Computed values

GGA-PBEsol predicts that the neutral Sr$_{i}$ defect in rock-salt SrO (32 atoms/cell) (remark: doubtful) has a M$_{tot}$ per cell of 0.444 μ_B and a largest single-site spin moment (m$_{max}$) of 0.010 μ_B.
GGA-PBEsol gives the (111) face of cubic Fe (space group Fm-3m, no. 225) (9.8 Å thick) (remark: doubtful) an E$_{vac}$ − E$_F$ of 5.34 eV. Experiment gives Fe (Im-3m) a work function of 4.81 eV ((111) face).
PW91 predicts that a neutral Ga vacancy (site 2 of 5) in Ga5AlN4P2 (space group P3m1) (36-atom cell, from the pure elements) (remark: doubtful: it includes the strain energy of another functional's geometry) has a formation enthalpy of 3.39 eV.
r²SCAN gives the Pb$_{Al}$ defect in monoclinic AlGaB$_4$N$_6$ (space group Cm, no. 8) (substitution level 1/6) a substitution energy of 10.47 eV.
PBE+D3(BJ) gives the (11-20) face of rhombohedral ZnHgSeTe (space group R3m, no. 160) (8.8 Å thick) an electron affinity χ of 4.25 eV.
GGA-PBEsol gives monoclinic CaP$_3$ (space group C2/m, no. 12) a V/N of 19.2 Å³ per atom.
GGA-PBEsol gives Ru3Ir (space group P-3m1) a density of electronic states g(E) within roughly 0.4 eV on either side of the Fermi level of 0.838 states/eV per atom.
PET-OMat-S (machine-learned potential) predicts that the (110) face of cubic AlSb (space group F-43m, no. 216) (10.9 Å thick) has an E$_{surf}$ of 0.55 J/m2.